compound; space group; functional; result; observed
BeCl2; I213; r2SCAN0; "calculated least direct gap 9.25 eV; density 0.56 g/cm³"; BeCl2 (orthorhombic, Ibam): density 1.899 g/cm³ (298 K)
LaP3O9·3H2O; P-6; r2SCAN+rVV10; calculated least direct gap 5.98 eV; -
Cs2Mn3S4; Ibam; HSE; "calculated least direct gap 3.69 eV; density 3.75 g/cm³"; density 3.86 g/cm³ (orthorhombic, single crystal, X-ray)
monoclinic Li4SiO4 (lithium orthosilicate); Cm; HSE; calculated least direct gap 7.69 eV; -
O3-potassium chromite; -; HSE; "calculated least direct gap 4.98 eV; density 4.27 g/cm³"; -
triclinic Na3GdMn2O6; P-1; r2SCAN+U+rVV10; calculated least direct gap 2.27 eV; -
monoclinic Cs4AsI; P21/m; HSE; calculated least direct gap 1.12 eV; -
T-yttrium tantalate; -; GGA-PBE; calculated least direct gap 4.66 eV; YTaO4 (C2/c): optical gap 5.0 eV (single crystal, absorption edge from Tauc plots of polarized transmittance)
La2O3Te; Cmm2; HSE; calculated least direct gap 2.75 eV; -
orthorhombic Na2S3 (sodium trisulfide); Cmc21; HSE; calculated least direct gap 2.30 eV; -
monoclinic LiLa2BiO6; P21/c; GGA-PBE; calculated least direct gap 2.45 eV; -
monoclinic LiAc2TaO6; P21/c; GGA-PBEsol; calculated least direct gap 4.13 eV; -
monoclinic CsSbO2; C2/c; GGA-PBE; calculated least direct gap 2.40 eV; -
monoclinic SiH3F (fluorosilane); P21/c; r2SCAN+D4; calculated least direct gap 6.25 eV; -
YBi2O3Cl3; P21/m; HSE; calculated least direct gap 4.37 eV; -
tetragonal KCaBi; P4/nmm; HSEsol; "calculated least direct gap 1.61 eV; density 4.00 g/cm³; energy above competing phases -52 meV/atom"; -